We ran r2SCAN+U on WMoO6 (P21/c) and found that its net moment is 0.00 μB/atom. When zeta-Mn2N is calculated with DFT (r2SCAN), the net moment is 0.00 μB/atom. When LiFe4HfN5 (Cm) is calculated with DFT (r2SCAN), the net moment is 0.00 μB/atom. We ran DFT (r2SCAN) on V3Re3Si2B (P-62m) and found that its net moment is 0.06 μB/atom. When Cs2AuOF (Cmcm) is calculated with hybrid DFT (HSE06), the net moment is 0.00 μB/atom. When CoWO4·H2O (C2/c) is calculated with r2SCAN+U, the net moment is 0.00 μB/atom. We ran r2SCANh on NaLi2BeAlS4 (P21) and found that its net moment is 0.00 μB/atom. We ran hybrid DFT (HSE06) on ScSbO4 (I-4) and found that its net moment is 0.00 μB/atom. When LiAlTe2 (P-4m2) is calculated with r2SCAN+rVV10, the net moment is 0.00 μB/atom. When Na3Gd3Mg2S8 (C2) is calculated with DFT (PBE), the net moment is 0.44 μB/atom. We ran r2SCAN+U+rVV10 on Cs2CoVCl6 (P-3m1) and found that its net moment is 0.00 μB/atom. We ran r2SCAN+rVV10 on Tl3AsSe3 (R3m) and found that its net moment is 0.00 μB/atom. We ran DFT (r2SCAN) on V2Mo3Zn8Al7 (I4/mmm) and found that its net moment is 0.00 μB/atom. We ran r2SCAN+U+rVV10 on CsFeO2 (Pna21) and found that its net moment is 0.00 μB/atom. We ran r2SCAN+U on Cu3Fe4ThO12 (Im-3) and found that its net moment is 0.00 μB/atom. When Nb2CBi2 (R-3m) is calculated with r2SCAN+rVV10, the net moment is 0.00 μB/atom. We ran r2SCAN+rVV10 on CsTaS3 (Cmc21) and found that its net moment is 0.00 μB/atom. We ran DFT (PBE) on TcMnGa2 (Fm-3m) and found that its net moment is 0.76 μB/atom. We ran DFT (PBEsol) on LaAgAu (Pnma) and found that its net moment is 0.00 μB/atom. When BaAg2TiSe4 (Ama2) is calculated with DFT (r2SCAN), the net moment is 0.00 μB/atom. When CdFe2O4 (R3m) is calculated with DFT (r2SCAN), the net moment is 0.71 μB/atom. We ran r2SCAN+rVV10 on Mn2TlAsTe (Ama2) and found that its net moment is 0.00 μB/atom. We ran DFT (r2SCAN) on ThNiAl2Si (I4mm) and found that its net moment is 0.00 μB/atom. When Zr5GaSn3 (P63/mcm) is calculated with DFT (r2SCAN), the net moment is 0.00 μB/atom. When NH3Br (Cm) is calculated with rev-vdW-DF2, the net moment is 0.00 μB/atom. We ran DFT (r2SCAN) on LiZr3N4 (R-3m) and found that its net moment is 0.00 μB/atom. When ThCu2P2 (P-3m1) is calculated with DFT (r2SCAN), the net moment is 0.00 μB/atom. When double perovskite Sr2CrOsO6 (R-3) is calculated with r2SCAN+U, the net moment is 0.00 μB/atom. As measured, it has a saturation moment per atom of 0.022 μB (polycrystal, 4.5 K, vibrating-sample magnetometry up to 35 T). We ran DFT (PBE) on NaB5C (P4mm) and found that its net moment is 0.00 μB/atom. We ran DFT (r2SCAN) on Ti2ReRh (Pm-3m) and found that its net moment is 0.00 μB/atom. We ran DFT (r2SCAN) on Rb4BaS3 (Imm2) and found that its net moment is 0.00 μB/atom. We ran r2SCAN+rVV10 on RbOH·4H2O (Cmm2) and found that its net moment is 0.00 μB/atom.